DFT results

Compound; Symmetry; Case; Functional; Remark; Result; expt.
Hf2PtSe2S2Te2; Cm, monoclinic; -; rVV10; -; volume per atom 25.4 Å^3/atom; -
ZnHgSeTe; P3m1, trigonal; ε_biax = +3% in the (001) plane; PET-OMAD-S (machine-learned potential); -; minimum optical phonon frequency ω_min at the Γ point (imaginary modes negative) 20.51 cm⁻¹; -
Tl2Ga2AlAs5; R3m, rhombohedral; -; AM05; doubtful: it includes the strain energy of another functional's geometry; formation energy per atom -0.12 eV/atom; -
Cd3HgZn2Te6; P3m1, trigonal; 1 GPa; PET-OMat-S (machine-learned potential); -; volume per atom 33.3 Å^3/atom; -
Ca2RhNiZn; Imm2, orthorhombic; 3 GPa; GGA-PBEsol; -; volume per atom 18.3 Å^3/atom; -
La4Ni2Zn2BC; I4/mmm, tetragonal; -; GGA-PBEsol; -; "mean density of states in a window of roughly ±0.4 eV centred on E_F 0.772 states/eV per atom; highest Γ-point phonon frequency of the simulation cell 778.5 cm⁻¹"; -
TaSi2; Cmcm; -; vdW-DF-cx; -; formation energy per atom -0.31 eV/atom; TaSi2 (P6222): formation enthalpy = -119.2 kJ/mol (298 K)
Pd2CuSn2; C2/m; -; r²SCAN+SOC; -; mean density of states in a window of roughly ±0.4 eV centred on E_F 0.276 states/eV per atom; -
WAg2Cu; I4/mmm, tetragonal; -; GGA-PBEsol; -; formation energy per atom 0.76 eV/atom; -
TiZrGe; P4/nmm, tetragonal; -; HSE; doubtful: it includes the strain energy of another functional's geometry; formation energy per atom -0.47 eV/atom; -
ordered Sn0.5Ge0.5Se2; P-42c, tetragonal; -; PET-MAD-S 1.6 (machine-learned potential); -; bulk modulus 24 GPa; -
HfNbSi2C4; P3m1; -0.75% biaxial strain in the (0001) plane; r²SCAN; -; volume per atom 12.5 Å^3/atom; -
Ba2AlAu; P3m1, trigonal; same cell size and shape as Ba2MgAu; SG4; -; "mean density of states in a window of roughly ±0.2 eV centred on E_F 1.187 states/eV per atom; average v_F 2.543 10⁵ m/s; ħω_p (directional average) 2.440 eV; basal-plane Drude plasma energy ħω_p 2.576 eV; intraband plasma energy for polarisation parallel to the c axis 2.144 eV; directionally averaged resistivity–mean free path product 25.02 10⁻¹⁶ Ω m²"; -
B19 TiAu; Pmma; -; MACE-MPA-0 (machine-learned potential); -; volume per atom 17.0 Å^3/atom; TiAu (Pm-3m): volume = 17.23 Å³/atom (diffraction)
ordered Mg0.25Zn0.75Te; Pm, monoclinic; -; r²SCAN; -; "mass density 5.079 g/cc; mean nearest-neighbour distance 2.664 Å; a-axis length 7.202 Å; b lattice parameter 4.367 Å; lattice parameter c 7.598 Å; angle between the a and c axes of the conventional cell 90.03 deg"; -
NaGaSi; P6_3/mmc, hexagonal; -; GGA-PBEsol; doubtful; "average high-frequency dielectric constant 29.64; static refractive index n(0) averaged over directions 5.444"; -
Ga5PN3Sb; Imm2, orthorhombic; -; r²SCAN; -; formation energy per atom -0.20 eV/atom; -
ScGaAl2O6; R3m, rhombohedral; -; GGA-PBEsol; -; "elastic tensor component C13 122.4 GPa; elastic tensor component C33 329.1 GPa; elastic tensor component C44 108.7 GPa; Poisson's ratio (Hill) 0.311; longitudinal wave speed c_L in a polycrystal 8.638 km/s; shear sound speed (polycrystalline) 4.522 km/s"; -
palladium dioxide (PdO2); P6_3mc, hexagonal; ε_biax = +1% in the (0001) plane; PET-OMat-S+D3(BJ) (machine-learned potential); -; volume per atom 11.7 Å^3/atom; -
SrCaZr2N4; P4mm, tetragonal; same cell size and shape as SrCaTi2N4; r²SCAN; without LO-TO splitting; ω_max(Γ) 899 cm⁻¹; -
InBr2Cl; P1, triclinic; -; r²SCAN+D3(BJ); -; formation energy per atom -1.30 eV/atom; -
ZrVSe2Te2; P3m1, trigonal; -; DFT-LDA; -; magnetization M 0.14 Bohr magnetons per atom; -
Sr4AsSbBr2; P2/m, monoclinic; -; vdW-DF3-opt1; -; volume per atom 33.5 Å^3/atom; -
GaAlAsSb; Pmc2_1, orthorhombic; -; DFT-LDA; doubtful: the gap is so narrow that the bands may be crossed or inverted; computed electronic band gap 0.05 eV; -